First-principles data

| Formula | Space group | Case | Theory | Cell volume per atom [Å³ per atom] | measured |
|---|---|---|---|---|---|
| CaMnSi2O6 | R-3 | -2% [11-20] uniaxial strain | SevenNet-l3i5 (machine-learned potential) | 13.1 | unstrained CaMnSi2O6 (C2/c): volume 11.48 Å³/atom (diffraction) |